Crystal; Space group; System; Theory; Remark; Result; observed
InNiCu2; Pmmn, #59; -; r2SCAN; -; "density 9.37 g/cm³; energy above competing phases 81 meV/atom; cohesive energy 3.74 eV/atom; states at Fermi level 0.36 per eV per atom"; -
Ta3O6N; Cc, #9; -; r²SCAN+rVV10; -; bulk modulus 183 GPa; -
Ni2Zr2Sc(2-1-16) slab; R-3, #148; no spin; r2SCAN; -; surface energy 1.7 J/m2; -
ScTa3C4; R-3m; -; PBEsol; -; volume 11 Å³/atom; -
NbCsSe2; P-6m2, #187; -; r²SCAN+rVV10; -; volume 25 Å³/atom; -
Y4GaTe3; P63/mmc; -; r2SCAN; -; "density 5.81 g/cm³; energy above competing phases 86 meV/atom; cohesive energy 4.60 eV/atom; states at Fermi level 0.49 per eV per atom"; -
Ga3FeZn8O9N3(100) slab; P1, #1; -; r2SCAN; -; surface energy 1.3 J/m2; -
Mo8Zn7LiO32; C2, #5; -; r2SCAN; the magnetic order is undecided; net moment 0.0 μB/atom; -
h-BN-type ZnO; P63/mmc; -; r2SCAN; -; electronic permittivity by r2SCAN 4.35; ZnO (wurtzite, P63mc): electronic permittivity 3.75
AlGaZnNb(112) slab; I-4m2, #119; -; r2SCAN; -; surface energy 1.7 J/m2; -
Ti4HfN5(112) slab; I4/mmm, #139; -; r2SCAN; -; work function 2.5 eV; -
Al36AuB11N48; P1, #1; -; r2SCAN; -; "density 3.50 g/cm³; energy above competing phases 252 meV/atom; cohesive energy 5.77 eV/atom"; -
GaInO3; R-3, #148; -; HSE06; -; volume 11 Å³/atom; GaInO3 (P63/mmc): volume 11.42 Å³/atom (diffraction)
Zr8N9; P6_3/mmc, #194; -; r2SCAN; -; volume 12 Å³/atom; -
Cs2TeSe3; P2_13, #198; -; HSE06; -; computed least direct gap 2.11 eV; -
rutile TiO2; -; -; r²SCAN+U; -; volume 10 Å³/atom; volume 10.38 Å³/atom (diffraction)
Lu3Mg2GaGe2O12; I41/acd; -; a hybrid's calculation of manganese's light (HSE06 ΔSCF on r²SCAN+U's structure, scaled to measurement); -; energy of Mn²⁺'s emission 1.64 eV; -
TiZrC(100) slab; F-43m, #216; -; r2SCAN; -; work function 3.6 eV; -
Na2La2AgB3O9; Ima2, #46; -; r2SCAN; -; "density 4.66 g/cm³; energy above competing phases 35 meV/atom; cohesive energy 6.03 eV/atom"; -
Ir3Ni2La; Amm2, #38; -; r2SCAN; -; "spin polarisation of the current, negative for the minority spin 0.00 %; lowest plasma frequency of any direction 3.53 eV; highest plasma frequency of any direction 3.91 eV; resistivity times mean free path 11.7 10⁻¹⁶ Ω m²; resistivity times mean free path, along the best axis 11.2 10⁻¹⁶ Ω m²; resistivity times mean free path, along the worst axis 12.7 10⁻¹⁶ Ω m²"; -
defect chalcopyrite HgGa2S4; I-4; (101) surface; r²SCAN+rVV10; -; surface energy 0.6 J/m2; -
CoNi3Ge4; Pm; (010) surface, sites: 2; RPA, on RPBE's structures; -; adsorption energy of CO in the RPA -1.18 eV; -
CdPtO4H2; C2/m, #12; -; HSE06; -; computed least direct gap 3.57 eV; -
orthorhombic GaLaO3; -; -; r2SCAN; -; "density 7.21 g/cm³; energy above competing phases -16 meV/atom; cohesive energy 6.02 eV/atom"; density 7.208 g/cm³ (perovskite, from unit-cell volume)